orthorhombic SnGeSi<sub>4</sub> (010) (No. 44), 12.0 Å film with H-terminated surfaces | DFT-PBEsol | ionization energy 4.13 eV
CuAl2-type Ta<sub>2</sub>Ni (101), slab thickness = 3.8 Å | PET-OMat-S (machine-learned potential) | surface energy 2.67 J/m²
monoclinic Ta<sub>6</sub>Mo (No. 12) | DFT-r2SCAN | density of states within about 0.2 eV of the Fermi level 1.040 states/eV per atom
trigonal lanthanum trichloride (No. 147), selenium replacing chlorine, site fraction 1/18 | WC | net spin moment of the cell 1 μB | largest spin moment on one atom 0.757 μB
Cs2AgGaF6(110) slab (#225), 12.7 Å thin film | DFT-PBE | mean distance to the nearest neighbour 2.216 Å | distance between the film's outermost nuclei 11.95 Å | shortest distance between two atoms 1.862 Å
yttrium monoantimonide, (001) surface slab, film thickness ~12 Å | DFT-PBE | work function 4.08 eV
hexagonal ordered Mo<sub>0.5</sub>W<sub>0.5</sub>O<sub>2</sub> (No. 187) | PET-OMAD-S+D3(BJ) (machine-learned potential) (remark: doubtful: the cell and its end members may not have kept one structure) | energy of mixing from WO2 and MoO2 in the P63/mmc structure 0.227 meV/atom
TaNbRu2 (P4/mmm), Zr substituting for Ta, 1 in 8 | DFT-PBEsol | substitution energy -0.26 eV
monoclinic Mg<sub>2</sub>Ag<sub>5</sub> (No. 12) | EAM (force field) | volume 18.3 Å³ per atom
cubic CuIn<sub>5</sub>Se<sub>8</sub> (No. 216), neutral indium vacancy (4-fold site), supercell size: 28 atoms, reference: pure elements | DFT-PBEsol | formation energy 2.85 eV
In3AsSb2 (Imm2) | PET-MAD-S 1.6 (machine-learned potential) | volume 32.6 Å³ per atom
rhombohedral TiNbRu<sub>4</sub>Al<sub>2</sub> (No. 166), neutral titanium vacancy, simulation box of 32 atoms | r²SCAN+D3(BJ) (remark: doubtful) | density of states within about 0.4 eV of the Fermi level 0.546 states/eV per atom
monoclinic ordered NiGe<sub>0.5</sub>Si<sub>0.5</sub> (010) (No. 11), slab thickness = 8.4 Å | DFT-PBEsol | work function 4.77 eV
NaLaOSe (R3m), (11-20) surface, 4.0 Å film | PBE+D3 | ionization energy 4.53 eV
YPaO4 (I41/amd) | DFT-r2SCAN | lattice constant a 5.367 Å | lattice constant c 10.71 Å | density 8.263 g/cm³ | mean distance to the nearest neighbour 2.302 Å | shortest distance between two atoms 2.291 Å
Ru3RhAl4 (Im-3m), Cu substituting for Rh, 1 in 4 | r²SCAN+rVV10 | density of states within about 0.4 eV of the Fermi level 0.595 states/eV per atom
PbCl2-type thorium disulphide (001) (No. 62), slab thickness = 8.6 Å | HSE03 | ionization energy 7.15 eV
orthorhombic ordered Sn<sub>0.5</sub>Ge<sub>0.5</sub>N (010) (No. 46), slab thickness = 7.8 Å | RPBE | ionization energy 4.41 eV
SrInAl2Sb (P3m1) | DFT-PBEsol | density of states within about 0.4 eV of the Fermi level 0.319 states/eV per atom
orthorhombic GaAlNP (No. 25), neutral gallium vacancy, supercell size: 32 atoms, reference: pure elements | DFT-PBE (remark: doubtful: it includes the strain energy of another functional's geometry) | formation energy 2.05 eV
rhombohedral GaBP<sub>2</sub> (No. 160) | DFT-r2SCAN | shear modulus (Hill average) 85.96 GPa | Young's modulus (Hill average) 205.6 GPa | elastic constant C11 219.0 GPa | elastic constant C12 50.69 GPa | elastic constant C13 47.70 GPa | elastic constant C33 290.9 GPa
calcium monosilicide, (001) surface slab, around 10 angstroms thick, outermost calcium swapped out for scandium | DFT-r2SCAN | work function 3.67 eV
orthorhombic TiGeSi (No. 43) | DFT-PBE | formation energy -0.46 eV per atom
hexagonal indium zinc sulfide (No. 186) | PBEsol0 | calculated widest gap near the Fermi level 1.705 eV | calculated gap between filled and empty levels 1.705 eV; vs measured: band gap = 2.5 eV (hexagonal, powder, 300 K, UV-Vis diffuse reflectance)